TiZr2SiO8 (space group Cmm2)
functional: MACE-MPA-0 (machine-learned potential)
volume: 11.2 Å³/atom

TaN (space group P63mc)
functional: DFT-PBEsol
volume: 12.8 Å³/atom
experiment: TaN (P6/mmm): volume = 11.31 Å³/atom (diffraction)

InGa3Al2N6 (space group Cm), +1% biaxial strain in the (001) plane
functional: DFT-PBE
calculated smallest direct gap: 1.629 eV

AlAs
functional: MACE-MPA-0+D3(BJ) (machine-learned potential)
shear modulus (Hill average): 35.26 GPa
Young's modulus (Hill average): 93.70 GPa
elastic constant C11: 119.9 GPa
elastic constant C12: 76.88 GPa
elastic constant C44: 49.07 GPa
Poisson's ratio (Hill average): 0.329
experiment: shear modulus = 44 GPa, Young's modulus = 116 GPa, C11 = 119.3 GPa (zinc blende, 300 K), C12 = 57 GPa (zincblende, 298 K), C44 = 59 GPa, Poisson's ratio = 0.27

CsAlHf2S5O (space group Amm2)
functional: SevenNet-l3i5 (machine-learned potential)
shear modulus (Hill average): 30.37 GPa
Young's modulus (Hill average): 78.06 GPa
Poisson's ratio (Hill average): 0.285
longitudinal speed of sound in a polycrystal: 4.571 km/s
transverse speed of sound in a polycrystal: 2.505 km/s
elastic Debye temperature: 289.1 K

Ag2F3 (space group R-3c)
functional: WC
volume: 15.3 Å³/atom

ordered AuGa0.5Al0.5S2 (space group I-4), at 1.5 GPa
functional: PET-MAD-S 1.6+D3(BJ) (machine-learned potential)
volume: 20.3 Å³/atom

B4AlNAs4 (space group R3m)
functional: DFT-r2SCAN
volume: 13.2 Å³/atom